DFT results

Ag₂PdO₂ (Immm, No. 71), biaxially strained by +1.2% in the (001) plane; DFT-PBE; volume 14.3 Å³ per atom; vs observed: unstrained Ag2PdO2 (Immm): volume = 13.56 Å³/atom (diffraction)
YbAu₂In (Fm3̄m, No. 225), biaxially strained by +1.5% in the (111) plane; DFT-PBEsol (remark: doubtful); lattice constant a 6.871 Å; mean distance to the nearest neighbour 2.914 Å; shortest distance from Au to its first shell of neighbours 2.904 Å; longest distance from Au to its first shell of neighbours 2.999 Å; strain normal to the (111) plane -1.119 %; vs observed: unstrained YbAu2In (Fm-3m): a = 6.86 Å (diffraction)
ErReAg₄ (F4̄3m, No. 216); DFT-PBEsol; density of states within about 0.2 eV of the Fermi level 1.433 states/eV per atom; spin polarisation near the Fermi level -70.95 %; largest spin moment on one atom 2.543 μB
ordered Mg₀.₅Cd₀.₅Te (I4̄2d, No. 122); PBEsol+D3; formation energy -0.54 eV per atom
La₂PbHfO₆ (R3̄, No. 148), under 4 GPa; vdW-DF-cx; electron effective mass 1.84 electron masses
Sb4FeAl7O18 (P2); PBE+U; volume 12.3 Å³ per atom
RuPtPdNi (Pmmm, No. 47); PW91; volume 14.0 Å³ per atom
Lu₃CuS₃Te₂ (P6̄2m, No. 189); B3LYP; calculated smallest direct gap 2.688 eV
Na₄PtPdF₁₂ (R3̄m, No. 166); DFT-PBE; calculated band gap 1.56 eV
strontium aluminum niobate (Sr₂AlNbO₆) (P4/mmm, No. 123), biaxially strained by -1.6% in the (001) plane; DFT (LDA); volume 11.4 Å³ per atom
Ga₂AlAsSb₂ (Imm2, No. 44), biaxially strained by -1% in the (001) plane; DFT-r2SCAN; volume 26.6 Å³ per atom
Si2N2O (Cmc21); revPBE+D3(BJ); electron effective mass 0.47 electron masses
HfSSe (P3m1, No. 156), biaxially strained by +3% in the (0001) plane; r2SCAN+D3(BJ)-ATM; lowest optical phonon at the zone centre (negative if imaginary) 110.1 cm⁻¹
Ti₂Nb₃Mo₃ (Pmm2, No. 25), biaxially strained by -1.2% in the (010) plane; PET-MAD-S 1.6 (machine-learned potential); energy relative to the unstrained cell 2.276 meV/atom; mean in-plane stress, positive in tension -1.900 GPa
copper(I) chloride (CuCl) (P4/nmm, No. 129); PET-MAD-S 1.6+D3(BJ) (machine-learned potential); volume 18.6 Å³ per atom; vs observed: CuCl (P63mc): volume = 21.25 Å³/atom (diffraction)
CaSrRu₂O₆ (Fm3̄m, No. 225); MACE-MPA-0 (machine-learned potential); formation energy -1.84 eV per atom